First-principles data

We ran HSE06 on Ba4Ge3O10 [I4/mmm] (+1.5% [110] uniaxial strain) and found that its computed band gap is 2.0 eV.
We ran TPSSh on BaNbNO2 [P4mm] (with the lattice vectors of SrNbNO2) and found that its computed band gap is 2.5 eV. Experiment gives unstrained BaNbNO2 (alloy, Pm-3m) a band gap of 1.8 eV (optical absorption edge).
We ran HSE06 on ordered HfTa0.5Nb0.5Ge [P-4m2] and found that its computed band gap is 0.0 eV.
When NbCo2Cu [Fm-3m] is calculated with PBEsol, the computed band gap is 0.0 eV.